{"formula": "Ti2NbCN2", "sg": "Imm2", "xc": "HSE06 hybrid DFT", "formation energy [eV/atom]": -1.4}
{"formula": "ScCo2Al", "sg": "Fm-3m", "xc": "v2-sregTM", "calculated band gap [eV]": 0.0}
{"formula": "Cu2HgPbS4", "sg": "I-42m", "case": "-1% biaxial strain in the (001) plane", "xc": "DFT (PBEsol)", "volume [Å³/atom]": 22}
{"formula": "rhombohedral Bi", "sg": "R-3m", "case": "+3% uniaxial strain along [1-100], other dimensions held", "xc": "HSE06 hybrid DFT", "density of states within about 0.2 eV of the Fermi level [states/eV per atom]": 0.054, "energy relative to the unstrained cell [meV/atom]": 7.322, "uniaxial stress, positive in tension [GPa]": 2.084}
{"formula": "PdInNiSn2", "sg": "P3m1", "case": "on the lattice of PdAuNiSn2", "xc": "DFT (PBEsol)", "lowest optical phonon at the zone centre (negative if imaginary) [cm⁻¹]": 80.19}
{"formula": "titanium nitride", "sg": "Pm-3m", "xc": "DFT-LDA", "density of states within about 0.2 eV of the Fermi level [states/eV per atom]": 0.754, "largest spin moment on one atom [μB]": 0.000}
{"formula": "LiYCl4", "sg": "C2/m", "case": "[010] axis strained uniaxially by -1%", "xc": "DD-r2SCANH+SOC", "calculated band gap [eV]": 7.1}
{"formula": "BaSr2Cd", "sg": "I4/mmm", "case": "at the lattice parameters of BaSr2Zn", "xc": "HSE06 hybrid DFT", "density of states within about 0.2 eV of the Fermi level [states/eV per atom]": 0.784}
{"formula": "La4Se3SCl4", "sg": "Pm", "xc": "SevenNet-l3i5 (machine-learned potential)", "volume [Å³/atom]": 25}
{"formula": "chalcostibite CuSbS2", "sg": "Pnma", "case": "at 6 GPa", "xc": "DFT-LDA", "calculated band gap [eV]": 0.6, "lab value": "CuSbS2 (Pnma) at ambient pressure: band gap = 1.4 eV (powder, diffuse reflectance)"}
{"formula": "PtCuAgSb", "sg": "F-43m", "xc": "DFT-LDA", "remark": "doubtful: it includes the strain energy of another functional's geometry", "formation energy [eV/atom]": 0.0}
{"formula": "Rb2NaHgF6", "sg": "Fm-3m", "case": "at the lattice parameters of Rb2NaZnF6", "xc": "optPBE-vdW", "remark": "doubtful: the average over energy may be far from the value at the Fermi level itself, and can even change the other way", "density of states within about 0.2 eV of the Fermi level [states/eV per atom]": 0.821}